Relaxed structures from a DFT study of interstitial Si in Sb2Se3 (Pnma)

They can include metastable forms and reference structures, such as a clean host or a free molecule. Learned potentials proposed many of the starting structures, and made any amorphous part.

A periodic cell (Sb24Se36Si, charge +2), relaxed in r2SCAN+rVV10 with forces of up to 0.15 eV/Å left:
61
Lattice="0 0 -11.609 0 -11.9659 0 -12.0115 0 0" pbc="T T T"
Sb -4.337 -8.96 -11.155
Sb -4.275 -1.01 -11.186
Se -10.509 -8.917 -11.056
Sb -4.237 -4.967 -11.136
Se -10.388 -4.998 -11.038
Se -10.552 -1.075 -10.848
Sb -0.854 -9.885 -10.124
Se -6.686 -8.952 -10.086
Se -6.627 -4.982 -10.105
Se -6.648 -1.009 -10.124
Sb -11.603 -6.923 -9.713
Sb -11.729 -3.151 -9.663
Se -3.522 -11 -9.365
Se -3.442 -6.969 -9.36
Se -3.435 -2.98 -9.362
Si -11.317 -11.705 -9.139
Se -9.46 -10.976 -8.063
Se -9.495 -7.037 -8.059
Se -9.484 -3.092 -8.079
Sb -5.607 -6.933 -7.792
Sb -5.606 -2.942 -7.779
Sb -5.68 -10.932 -7.606
Se -0.481 -0.936 -7.524
Se -0.63 -4.995 -7.248
Se -0.645 -8.997 -7.144
Se -4.432 -8.929 -6.401
Se -4.456 -4.929 -6.41
Se -4.424 -0.954 -6.386
Sb -10.196 -5.055 -6.315
Sb -10.154 -1.164 -6.211
Sb -10.255 -8.996 -6.148
Sb -1.738 -6.966 -5.422
Sb -1.752 -10.919 -5.299
Sb -1.775 -3.076 -5.253
Se -7.514 -10.993 -5.198
Se -7.536 -7.016 -5.197
Se -7.54 -2.986 -5.198
Se -11.345 -11.031 -4.303
Se -11.365 -7.002 -4.314
Se -11.337 -2.96 -4.349
Sb -6.386 -8.975 -3.776
Sb -6.403 -5.019 -3.812
Sb -6.384 -1.036 -3.779
Se -2.486 -8.976 -3.578
Se -2.462 -4.952 -3.526
Se -2.47 -1.024 -3.458
Se -8.563 -4.985 -2.265
Se -8.571 -8.989 -2.244
Sb -0.218 -8.872 -2.155
Se -8.564 -0.992 -2.228
Sb -0.24 -1.077 -2.064
Sb -0.253 -4.962 -1.914
Se -5.391 -10.958 -1.482
Se -5.37 -6.975 -1.539
Se -5.357 -2.999 -1.516
Se -1.56 -10.939 -0.833
Se -1.511 -6.942 -0.73
Se -1.467 -3.003 -0.592
Sb -7.744 -6.974 -0.464
Sb -7.761 -10.982 -0.413
Sb -7.711 -3.002 -0.42

A periodic cell (Sb24Se36Si, charge +4), relaxed in r2SCAN+rVV10:
61
Lattice="0 0 -11.609 0 -11.9659 0 -12.0115 0 0" pbc="T T T"
Sb -3.829 -8.965 -11.454
Sb -4.263 -4.979 -11.188
Sb -4.259 -0.99 -11.187
Se -10.518 -9.037 -10.963
Se -10.556 -5.012 -10.924
Se -10.532 -1.036 -10.93
Se -6.644 -4.993 -10.139
Se -6.64 -1.015 -10.133
Se -6.812 -8.99 -9.908
Sb -11.759 -3.008 -9.599
Sb -11.809 -11.091 -9.519
Se -3.522 -10.868 -9.459
Se -3.519 -7.081 -9.466
Sb -11.844 -6.907 -9.508
Se -3.429 -3 -9.376
Si -8.958 -8.985 -9.291
Se -9.476 -10.897 -8.112
Se -9.481 -7.072 -8.143
Se -9.536 -2.986 -8.04
Sb -5.585 -2.992 -7.844
Sb -5.646 -10.959 -7.748
Sb -5.642 -6.97 -7.732
Se -0.599 -5.036 -7.362
Se -0.617 -0.959 -7.338
Se -0.656 -8.971 -7.249
Se -4.454 -8.964 -6.408
Se -4.413 -4.971 -6.427
Se -4.432 -0.998 -6.435
Sb -10.306 -4.825 -6.141
Sb -10.32 -1.144 -6.148
Sb -10.395 -8.969 -5.954
Sb -1.792 -10.969 -5.406
Sb -1.795 -6.919 -5.405
Se -7.538 -11.022 -5.233
Se -7.528 -7.02 -5.243
Se -7.538 -3.033 -5.185
Sb -1.871 -2.958 -5.225
Se -11.291 -2.994 -4.397
Se -11.394 -10.969 -4.309
Se -11.385 -6.948 -4.322
Sb -6.367 -9.01 -3.882
Sb -6.354 -5.024 -3.857
Sb -6.338 -1.032 -3.885
Se -2.515 -8.953 -3.592
Se -2.419 -4.946 -3.514
Se -2.421 -0.997 -3.508
Se -8.56 -8.987 -2.316
Se -8.539 -5.014 -2.274
Se -8.518 -0.985 -2.28
Sb -0.319 -8.922 -2.193
Sb -0.242 -4.915 -1.783
Sb -0.228 -0.988 -1.791
Se -5.337 -7.061 -1.46
Se -5.356 -3.003 -1.521
Se -5.31 -10.904 -1.444
Sb -7.755 -11.025 -0.555
Se -1.424 -10.883 -0.63
Sb -7.771 -6.961 -0.554
Se -1.469 -6.966 -0.644
Se -1.552 -2.94 -0.578
Sb -7.691 -3.007 -0.392

A periodic cell (Sb24Se36Si), relaxed in r2SCAN+rVV10 with forces of up to 0.11 eV/Å left:
61
Lattice="0 0 -11.609 0 -11.9659 0 -12.0115 0 0" pbc="T T T"
Sb -4.228 -8.915 -11.22
Se -10.274 -5.034 -11.199
Sb -4.317 -0.936 -11.195
Sb -4.178 -4.928 -11.142
Se -10.336 -8.975 -11.034
Se -10.369 -0.838 -10.987
Se -6.607 -8.933 -10.159
Se -6.594 -4.968 -10.136
Se -6.664 -0.976 -10.097
Sb -0.879 -0.17 -9.971
Si -10.702 -10.826 -9.862
Sb -11.869 -6.59 -9.791
Sb -11.964 -3.578 -9.739
Se -3.508 -10.893 -9.358
Se -3.414 -6.944 -9.37
Se -3.451 -2.964 -9.357
Se -9.441 -10.922 -7.972
Se -9.627 -6.883 -8.019
Se -9.705 -3.128 -8.044
Sb -5.606 -6.934 -7.803
Sb -5.647 -2.936 -7.808
Sb -5.689 -10.913 -7.625
Se -0.734 -8.962 -7.202
Se -0.757 -1.019 -7.121
Se -0.736 -5.02 -6.96
Se -4.409 -8.906 -6.411
Se -4.443 -4.927 -6.449
Se -4.426 -0.947 -6.44
Sb -10.359 -8.855 -6.23
Sb -10.24 -5.007 -6.199
Sb -10.348 -1.11 -6.245
Sb -1.762 -10.913 -5.325
Sb -1.797 -7.009 -5.273
Se -7.469 -10.975 -5.191
Se -7.468 -7.006 -5.204
Sb -1.846 -3.061 -5.248
Se -7.514 -2.987 -5.223
Se -11.39 -10.971 -4.247
Se -11.412 -7.028 -4.185
Se -11.428 -2.926 -4.22
Sb -6.323 -4.981 -3.876
Sb -6.277 -8.955 -3.789
Sb -6.346 -1.015 -3.801
Se -2.55 -0.977 -3.461
Se -2.475 -8.992 -3.385
Se -2.551 -4.991 -3.432
Se -8.484 -8.948 -2.301
Se -8.473 -4.954 -2.297
Se -8.532 -0.961 -2.271
Sb -0.308 -0.967 -2.139
Sb -0.217 -8.913 -1.989
Sb -0.29 -4.951 -2.005
Se -5.293 -6.937 -1.556
Se -5.31 -10.948 -1.529
Se -5.312 -2.958 -1.512
Se -1.567 -10.941 -0.681
Se -1.46 -6.904 -0.598
Se -1.464 -3.006 -0.619
Sb -7.741 -10.904 -0.489
Sb -7.666 -6.957 -0.466
Sb -7.694 -2.984 -0.463

A periodic cell (Sb24Se36Si, charge +1, atomic moments summing to 0.5 μB), relaxed in r2SCAN+rVV10 with forces of up to 0.15 eV/Å left:
61
Lattice="0 0 -11.609 0 -11.9659 0 -12.0115 0 0" pbc="T T T"
Sb -4.327 -8.969 -11.161
Sb -4.265 -0.999 -11.196
Se -10.518 -8.905 -11.102
Se -10.385 -4.985 -11.062
Sb -4.228 -4.97 -11.137
Se -10.556 -1.072 -10.869
Sb -0.864 -9.869 -10.088
Se -6.691 -8.958 -10.076
Se -6.633 -4.99 -10.097
Se -6.648 -1.002 -10.121
Sb -11.603 -6.909 -9.734
Sb -11.771 -3.17 -9.671
Se -3.531 -10.993 -9.356
Se -3.445 -6.972 -9.356
Se -3.447 -2.975 -9.357
Si -11.317 -11.705 -9.163
Se -9.461 -10.976 -8.08
Se -9.487 -7.043 -8.063
Se -9.486 -3.101 -8.1
Sb -5.617 -6.928 -7.802
Sb -5.616 -2.94 -7.768
Sb -5.709 -10.929 -7.635
Se -0.479 -0.935 -7.529
Se -0.619 -4.988 -7.271
Se -0.64 -9 -7.144
Se -4.45 -8.935 -6.412
Se -4.46 -4.928 -6.412
Se -4.438 -0.945 -6.389
Sb -10.186 -5.052 -6.334
Sb -10.157 -1.17 -6.224
Sb -10.25 -8.993 -6.143
Sb -1.733 -6.975 -5.409
Sb -1.744 -10.926 -5.298
Sb -1.765 -3.074 -5.258
Se -7.523 -11.003 -5.182
Se -7.533 -7.019 -5.187
Se -7.536 -2.989 -5.184
Se -11.332 -2.961 -4.352
Se -11.34 -11.033 -4.298
Se -11.357 -7 -4.322
Sb -6.381 -8.985 -3.777
Sb -6.392 -5.026 -3.797
Sb -6.367 -1.04 -3.779
Se -2.48 -8.965 -3.575
Se -2.471 -4.95 -3.525
Se -2.469 -1.019 -3.457
Se -8.56 -4.988 -2.26
Se -8.561 -8.99 -2.241
Se -8.554 -0.997 -2.215
Sb -0.205 -8.874 -2.125
Sb -0.227 -1.073 -2.072
Sb -0.261 -4.966 -1.903
Se -5.381 -10.961 -1.472
Se -5.355 -6.966 -1.538
Se -5.349 -2.998 -1.516
Se -1.551 -10.932 -0.817
Se -1.524 -6.929 -0.698
Se -1.475 -3.011 -0.572
Sb -7.749 -6.978 -0.457
Sb -7.772 -10.991 -0.398
Sb -7.709 -3.003 -0.411

A periodic cell (Sb24Se36Si, charge +3, atomic moments summing to 0.5 μB), relaxed in r2SCAN+rVV10:
61
Lattice="0 0 -11.609 0 -11.9659 0 -12.0115 0 0" pbc="T T T"
Sb -3.914 -8.97 -11.256
Sb -4.273 -4.986 -11.192
Sb -4.268 -0.988 -11.195
Se -10.509 -9.039 -10.979
Se -10.565 -5.004 -10.922
Se -10.535 -1.036 -10.928
Se -6.646 -5.002 -10.129
Se -6.641 -1.006 -10.129
Se -6.786 -8.987 -9.953
Sb -11.77 -3.004 -9.586
Sb -11.823 -11.086 -9.546
Sb -11.859 -6.914 -9.524
Se -3.441 -10.958 -9.388
Se -3.433 -6.995 -9.389
Se -3.445 -3 -9.381
Si -8.942 -8.985 -9.303
Se -9.485 -10.888 -8.12
Se -9.491 -7.077 -8.15
Se -9.532 -2.992 -8.051
Sb -5.613 -10.963 -7.764
Sb -5.604 -6.955 -7.753
Sb -5.605 -2.985 -7.841
Se -0.594 -5.041 -7.375
Se -0.601 -0.952 -7.348
Se -0.658 -8.966 -7.244
Se -4.444 -8.959 -6.413
Se -4.429 -4.95 -6.412
Se -4.444 -1.003 -6.418
Sb -10.291 -4.835 -6.152
Sb -10.301 -1.148 -6.153
Sb -10.394 -8.967 -5.949
Sb -1.788 -10.964 -5.404
Sb -1.79 -6.919 -5.401
Se -7.533 -11.016 -5.233
Se -7.527 -7.023 -5.244
Se -7.555 -3.035 -5.206
Sb -1.859 -2.958 -5.224
Se -11.279 -2.999 -4.412
Se -11.392 -10.968 -4.311
Se -11.384 -6.948 -4.321
Sb -6.365 -9.011 -3.875
Sb -6.363 -5.031 -3.854
Sb -6.351 -1.029 -3.875
Se -2.532 -8.954 -3.6
Se -2.413 -4.937 -3.514
Se -2.406 -0.999 -3.509
Se -8.564 -8.992 -2.326
Se -8.56 -5 -2.284
Se -8.543 -1.017 -2.285
Sb -0.367 -8.92 -2.151
Sb -0.226 -4.898 -1.765
Sb -0.212 -1.003 -1.777
Se -5.313 -10.95 -1.518
Se -5.341 -7.02 -1.518
Se -5.358 -3.005 -1.52
Se -1.506 -6.948 -0.652
Sb -7.729 -11.033 -0.587
Se -1.47 -10.892 -0.633
Sb -7.749 -6.964 -0.582
Se -1.562 -2.938 -0.566
Sb -7.701 -3.011 -0.41

A periodic cell (Sb24Se36Si, charge +3, atomic moments summing to 0.6 μB), relaxed in r2SCAN+rVV10:
61
Lattice="0 0 -11.609 0 -11.9659 0 -12.0115 0 0" pbc="T T T"
Sb -4.308 -9.038 -11.268
Sb -4.317 -4.92 -11.258
Sb -4.231 -0.997 -11.111
Se -10.434 -9.045 -10.893
Se -10.444 -4.958 -10.889
Se -10.39 -1.008 -10.912
Se -6.649 -9 -10.12
Se -6.657 -4.967 -10.11
Se -6.586 -0.991 -9.984
Sb -11.684 -11.026 -9.624
Sb -11.636 -6.994 -9.594
Sb -11.69 -2.942 -9.637
Se -3.405 -10.929 -9.372
Se -3.578 -6.976 -9.438
Se -3.411 -3.025 -9.369
Se -9.559 -10.963 -7.953
Se -9.482 -6.974 -7.996
Se -9.566 -2.981 -7.958
Sb -5.577 -10.963 -7.85
Sb -5.796 -6.96 -7.857
Sb -5.599 -2.933 -7.878
Se -0.648 -9.026 -7.309
Se -0.64 -4.896 -7.333
Se -0.712 -0.971 -7.098
Sb -2.325 -6.939 -6.784
Se -4.495 -8.854 -6.392
Se -4.519 -5.044 -6.4
Se -4.461 -0.971 -6.43
Sb -10.245 -8.972 -6.198
Sb -10.258 -4.986 -6.194
Sb -10.277 -1.004 -6.105
Sb -1.725 -10.975 -5.266
Sb -1.741 -2.917 -5.252
Se -7.54 -10.983 -5.205
Se -7.542 -3.055 -5.206
Se -7.593 -7.021 -5.139
Si -1.6 -6.944 -4.28
Se -11.361 -10.923 -4.229
Se -11.365 -3.008 -4.238
Se -11.356 -6.958 -4.123
Sb -6.391 -1.032 -3.905
Sb -6.398 -9.005 -3.789
Sb -6.411 -5.029 -3.784
Se -2.483 -0.972 -3.457
Se -2.481 -8.838 -3.326
Se -2.475 -5.051 -3.334
Se -8.545 -1.01 -2.271
Se -8.564 -9.008 -2.219
Se -8.576 -4.97 -2.213
Sb -0.249 -0.957 -1.946
Sb -0.201 -8.951 -1.744
Sb -0.194 -4.921 -1.731
Se -5.355 -10.999 -1.492
Se -5.409 -6.982 -1.511
Se -5.353 -2.966 -1.482
Se -1.489 -10.957 -0.572
Se -1.484 -2.9 -0.556
Sb -7.759 -10.991 -0.479
Sb -7.759 -3.001 -0.475
Sb -7.757 -7.002 -0.404
Se -1.428 -6.919 -0.445

A periodic cell (Sb24Se36Si, charge +2), relaxed in r2SCAN+rVV10:
61
Lattice="0 0 -11.609 0 -11.9659 0 -12.0115 0 0" pbc="T T T"
Sb -4.224 -8.974 -11.301
Sb -4.171 -4.975 -11.287
Sb -4.159 -0.998 -11.279
Se -10.443 -9.006 -10.931
Se -10.498 -4.943 -10.948
Se -10.501 -1.091 -10.943
Sb -8.233 -3.03 -10.558
Se -6.674 -9 -10.3
Se -6.554 -5.1 -10.127
Se -6.557 -0.929 -10.148
Sb -11.626 -10.961 -9.53
Se -3.48 -10.982 -9.467
Sb -11.626 -7.049 -9.533
Se -3.475 -6.995 -9.469
Sb -11.79 -3.009 -9.532
Se -3.404 -3.002 -9.447
Se -9.467 -11.017 -7.995
Se -9.469 -6.94 -7.998
Sb -5.618 -10.923 -7.81
Sb -5.603 -7.016 -7.806
Se -9.688 -2.99 -7.831
Sb -5.56 -2.982 -7.837
Se -0.589 -8.968 -7.351
Se -0.671 -5.009 -7.199
Se -0.672 -0.954 -7.209
Se -4.357 -8.972 -6.503
Se -4.394 -5.004 -6.515
Se -4.401 -0.946 -6.514
Sb -10.24 -8.979 -6.256
Sb -10.323 -5.03 -6.094
Sb -10.327 -0.955 -6.089
Se -7.415 -3.055 -5.372
Sb -1.752 -2.97 -5.37
Sb -1.763 -10.921 -5.272
Se -7.479 -7.067 -5.267
Sb -1.758 -6.975 -5.275
Se -7.492 -10.984 -5.248
Se -11.386 -10.906 -4.253
Se -11.415 -2.982 -4.252
Se -11.382 -7.034 -4.25
Sb -6.225 -5.055 -4.052
Sb -6.24 -1.022 -4.039
Sb -6.288 -9.014 -3.866
Se -2.506 -4.99 -3.535
Se -2.511 -0.956 -3.538
Se -2.536 -8.952 -3.449
Se -8.48 -4.913 -2.455
Se -8.479 -1.147 -2.444
Se -8.509 -8.999 -2.338
Sb -0.324 -4.95 -1.99
Sb -0.34 -0.945 -1.98
Sb -0.355 -8.931 -1.903
Se -5.292 -3.019 -1.708
Se -5.322 -11.014 -1.599
Se -5.328 -6.977 -1.592
Si -7.565 -3.032 -1.449
Se -1.53 -2.95 -0.655
Se -1.513 -10.947 -0.566
Sb -7.709 -7.044 -0.554
Se -1.491 -6.904 -0.564
Sb -7.686 -10.969 -0.522

A periodic cell (Sb24Se36Si), relaxed in r2SCAN+rVV10:
61
Lattice="0 0 -11.609 0 -11.9659 0 -12.0115 0 0" pbc="T T T"
Sb -4.267 -8.953 -11.256
Sb -4.258 -0.923 -11.186
Se -10.353 -8.559 -11.068
Sb -4.212 -4.937 -11.088
Se -10.479 -5.088 -10.995
Se -10.517 -1.318 -10.955
Si -10.05 -10.72 -10.284
Se -6.627 -8.953 -10.13
Se -6.624 -0.958 -10.085
Sb -0.463 -11.705 -10.044
Se -6.603 -4.96 -10.049
Sb -11.825 -3.24 -9.749
Sb -11.793 -6.941 -9.625
Se -3.499 -10.902 -9.361
Se -3.437 -6.96 -9.344
Se -3.435 -2.939 -9.321
Se -9.282 -10.899 -8.096
Se -9.596 -3.073 -8.071
Se -9.558 -6.955 -8.042
Sb -5.598 -6.934 -7.76
Sb -5.619 -2.923 -7.766
Sb -5.641 -10.904 -7.667
Se -0.636 -9.028 -7.312
Se -0.644 -4.991 -7.165
Se -0.641 -1.003 -7.22
Se -4.411 -8.909 -6.378
Se -4.462 -4.921 -6.393
Se -4.434 -0.932 -6.377
Sb -10.273 -8.959 -6.277
Sb -10.203 -5.025 -6.255
Sb -10.253 -1.098 -6.277
Sb -1.713 -10.952 -5.393
Sb -1.715 -6.978 -5.398
Sb -1.747 -3.01 -5.356
Se -7.511 -7.015 -5.15
Se -7.539 -2.976 -5.168
Se -7.499 -10.967 -5.13
Se -11.356 -10.978 -4.281
Se -11.34 -7.014 -4.318
Se -11.341 -2.945 -4.298
Sb -6.388 -4.988 -3.832
Sb -6.309 -8.999 -3.708
Sb -6.387 -0.98 -3.723
Se -2.436 -8.961 -3.525
Se -2.472 -4.993 -3.547
Se -2.487 -1 -3.547
Se -8.516 -8.969 -2.208
Se -8.55 -4.955 -2.241
Se -8.586 -0.977 -2.175
Sb -0.246 -1.026 -2.204
Sb -0.219 -8.851 -2.111
Sb -0.325 -4.987 -1.949
Se -5.139 -10.956 -1.61
Se -5.293 -6.94 -1.524
Se -5.339 -2.97 -1.473
Se -1.447 -10.929 -0.773
Se -1.5 -2.989 -0.658
Se -1.507 -6.964 -0.623
Sb -7.696 -10.971 -0.361
Sb -7.685 -6.989 -0.443
Sb -7.715 -3.017 -0.431

A periodic cell (Sb24Se36Si), relaxed in r2SCAN+rVV10 with forces of up to 0.10 eV/Å left:
61
Lattice="0 0 -11.609 0 -11.9659 0 -12.0115 0 0" pbc="T T T"
Sb -4.347 -8.963 -11.345
Sb -4.355 -5.007 -11.337
Se -10.247 -0.986 -11.145
Sb -4.203 -0.994 -11.138
Se -10.375 -5.081 -10.976
Se -10.383 -8.98 -10.914
Se -6.7 -9.026 -10.211
Se -6.705 -4.966 -10.201
Se -6.602 -1.011 -10.111
Sb -11.882 -2.522 -9.781
Sb -11.872 -11.441 -9.71
Sb -11.59 -7.003 -9.711
Se -3.648 -6.993 -9.552
Se -3.463 -10.929 -9.417
Se -3.466 -3.035 -9.419
Se -9.479 -6.985 -7.963
Se -9.67 -2.91 -7.956
Se -9.681 -11.124 -7.939
Sb -5.637 -10.969 -7.863
Sb -5.784 -6.961 -7.856
Sb -5.646 -2.939 -7.885
Se -0.64 -9.125 -7.282
Se -0.648 -4.838 -7.271
Se -0.785 -1.013 -6.864
Sb -2.166 -6.97 -6.768
Se -4.509 -8.912 -6.476
Se -4.514 -5.014 -6.48
Se -4.455 -0.971 -6.487
Sb -10.268 -9.028 -6.197
Sb -10.256 -4.993 -6.221
Sb -10.275 -1.054 -6.066
Se -7.5 -3.071 -5.252
Se -7.516 -10.986 -5.246
Sb -1.748 -10.972 -5.157
Se -7.531 -7.02 -5.185
Sb -1.769 -2.972 -5.131
Si -1.54 -6.972 -4.274
Se -11.369 -10.899 -4.132
Se -11.281 -6.979 -4.121
Se -11.398 -3.086 -4.103
Sb -6.363 -1.044 -3.917
Sb -6.345 -9.012 -3.843
Sb -6.339 -5.031 -3.821
Se -2.547 -0.982 -3.366
Se -2.443 -8.816 -3.271
Se -2.444 -5.128 -3.261
Se -8.545 -1.01 -2.382
Se -8.552 -9.01 -2.311
Se -8.544 -4.984 -2.305
Sb -0.216 -0.98 -2.014
Se -5.364 -11.021 -1.593
Sb -0.064 -8.953 -1.612
Se -5.441 -6.989 -1.559
Sb -0.065 -4.99 -1.631
Se -5.36 -2.963 -1.579
Sb -7.744 -10.998 -0.551
Se -1.454 -11.012 -0.562
Se -1.449 -2.889 -0.56
Sb -7.747 -3.005 -0.541
Sb -7.899 -7.007 -0.446
Se -1.422 -6.975 -0.396

A periodic cell (Sb24Se36Si, charge +3, atomic moments summing to 0.6 μB), relaxed in r2SCAN+rVV10:
61
Lattice="0 0 -11.609 0 -11.9659 0 -12.0115 0 0" pbc="T T T"
Sb -4.268 -0.993 -11.163
Sb -4.264 -8.965 -11.078
Sb -4.264 -4.987 -11.081
Se -10.595 -1.057 -11.131
Se -10.534 -8.978 -10.999
Se -10.543 -5.064 -11.012
Se -6.669 -8.955 -10.069
Se -6.673 -5.022 -10.082
Se -6.615 -1.003 -10.055
Sb -11.817 -10.989 -9.833
Sb -11.834 -3.046 -9.835
Sb -11.776 -7.012 -9.627
Se -3.455 -10.947 -9.348
Se -3.479 -6.979 -9.289
Se -3.446 -3.016 -9.348
Se -9.535 -11.099 -8.243
Se -9.545 -2.923 -8.243
Se -9.542 -6.993 -8.113
Sb -5.618 -10.947 -7.772
Sb -5.614 -2.958 -7.778
Sb -5.633 -6.953 -7.654
Se -0.66 -1.008 -7.443
Se -0.655 -9.012 -7.344
Se -0.656 -4.959 -7.336
Si -10.415 -1.023 -7.294
Se -4.48 -8.969 -6.358
Se -4.483 -4.929 -6.357
Se -4.425 -0.969 -6.425
Sb -10.294 -8.949 -6.3
Sb -10.278 -5.041 -6.325
Sb -1.741 -6.957 -5.468
Sb -1.768 -10.952 -5.372
Sb -1.763 -2.972 -5.379
Se -7.517 -11.095 -5.173
Se -7.508 -2.938 -5.164
Se -7.559 -7.018 -5.13
Sb -9.691 -1.032 -4.791
Se -11.305 -6.995 -4.476
Se -11.369 -10.908 -4.254
Se -11.383 -3.071 -4.239
Sb -6.441 -8.99 -3.707
Sb -6.427 -5.059 -3.677
Sb -6.225 -1.029 -3.707
Se -2.46 -8.967 -3.616
Se -2.454 -4.986 -3.617
Se -2.534 -0.992 -3.576
Se -8.621 -9.027 -2.195
Se -8.613 -4.963 -2.19
Se -8.444 -1.01 -2.129
Sb -0.381 -0.98 -1.98
Sb -0.336 -8.903 -1.947
Sb -0.337 -5.028 -1.929
Se -5.442 -6.989 -1.58
Se -5.373 -10.955 -1.441
Se -5.367 -3.023 -1.448
Se -1.579 -10.89 -0.679
Se -1.638 -6.961 -0.656
Se -1.58 -3.013 -0.68
Sb -7.798 -6.999 -0.452
Sb -7.716 -10.919 -0.297
Sb -7.709 -3.063 -0.302

A periodic cell (Sb48Se72Si, charge +1, atomic moments summing to 0.4 μB), relaxed in r2SCAN+rVV10:
121
Lattice="0 11.9659 11.609 0 11.9659 -11.609 -12.0115 0 11.609" pbc="T T T"
Se -0.464 11.036 -7.614
Se -0.638 14.986 -7.227
Sb -1.794 8.956 -5.257
Sb -1.748 13.031 -5.333
Sb -6.366 10.932 -3.802
Se -2.516 7.078 -3.557
Se -2.485 14.899 -3.554
Se -2.502 10.977 -3.518
Sb -0.311 3.137 -2.217
Se -8.556 10.951 -2.24
Sb -0.331 18.866 -1.971
Sb -0.329 7.071 -1.93
Sb -0.329 10.973 -1.937
Sb -0.287 14.902 -1.943
Se -5.37 8.959 -1.494
Se -5.407 12.944 -1.483
Se -5.39 16.931 -1.546
Se -1.544 5.119 -0.694
Se -1.551 9.036 -0.567
Se -1.543 12.947 -0.604
Se -1.545 16.85 -0.636
Se -1.473 20.854 -0.622
Sb -7.743 8.94 -0.437
Sb -7.786 12.934 -0.427
Sb -4.259 18.951 0.434
Sb -4.249 6.956 0.471
Sb -4.287 10.952 0.451
Sb -4.288 14.945 0.461
Se -10.544 10.878 0.704
Sb -0.796 2.123 1.464
Se -6.642 6.966 1.515
Se -6.669 10.957 1.511
Se -6.672 14.957 1.504
Se -3.483 12.956 2.249
Se -3.485 16.944 2.245
Se -3.486 20.922 2.232
Se -3.476 4.962 2.25
Se -3.482 8.969 2.263
Si -11.266 12.224 2.407
Se -9.459 8.844 3.491
Se -9.416 12.967 3.486
Se -9.492 17.029 3.558
Sb -5.648 4.977 3.811
Sb -5.662 8.969 3.818
Sb -5.647 12.965 3.829
Sb -5.665 16.963 3.801
Sb -5.666 20.94 3.811
Se -0.624 18.909 4.27
Se -0.664 7.019 4.389
Se -0.687 10.973 4.39
Se -0.685 14.937 4.379
Se -4.459 2.962 5.182
Se -4.482 6.969 5.189
Se -4.469 10.971 5.195
Se -4.479 14.971 5.182
Se -4.477 18.955 5.17
Se -4.467 22.915 5.198
Sb -10.224 6.938 5.27
Sb -10.158 10.842 5.368
Sb -10.28 14.951 5.431
Sb -10.241 18.94 5.357
Sb -1.75 5.014 6.24
Sb -1.761 16.931 6.159
Sb -1.772 8.942 6.278
Sb -1.805 12.929 6.279
Se -7.541 0.963 6.419
Se -7.543 4.939 6.411
Se -7.555 8.978 6.404
Se -7.546 12.953 6.415
Se -7.551 16.942 6.409
Se -7.548 20.923 6.42
Se -11.33 9.023 7.177
Se -11.31 12.9 7.205
Se -11.43 5.015 7.324
Se -11.348 16.904 7.275
Sb -6.359 2.97 7.812
Sb -6.387 6.937 7.787
Sb -6.36 10.954 7.764
Sb -6.364 14.949 7.784
Sb -6.369 18.927 7.766
Se -2.57 15.027 8.028
Se -2.522 6.93 8.091
Se -2.532 10.958 8.129
Se -8.556 2.962 9.343
Se -8.565 6.96 9.328
Se -8.538 10.961 9.342
Se -8.536 14.956 9.348
Se -8.527 18.933 9.352
Sb -0.271 10.87 9.511
Se -5.354 8.943 10.069
Se -5.369 12.957 10.096
Se -5.352 16.933 10.12
Se -1.576 12.987 10.784
Sb -7.769 4.971 11.122
Sb -7.725 8.967 11.146
Sb -7.758 12.939 11.147
Sb -7.742 16.932 11.162
Sb -4.261 10.941 12.016
Sb -4.317 14.94 12.031
Se -10.513 3.214 12.192
Se -10.434 7.174 12.188
Se -10.464 10.999 12.244
Se -10.47 14.888 12.219
Se -10.453 18.784 12.204
Se -6.648 6.967 13.084
Se -6.649 10.944 13.06
Se -6.674 14.937 13.107
Sb -11.594 5.213 13.521
Sb -11.715 20.714 13.545
Sb -11.707 9.067 13.593
Sb -11.704 12.955 13.57
Sb -11.707 16.868 13.577
Se -3.551 12.889 13.855
Se -9.506 16.854 15.141
Se -9.526 9.017 15.189
Se -9.543 12.954 15.197
Sb -5.719 12.94 15.546
Sb -10.285 10.962 16.993
Sb -10.276 14.942 16.991
Se -11.41 8.963 18.988
Se -11.438 12.969 18.997
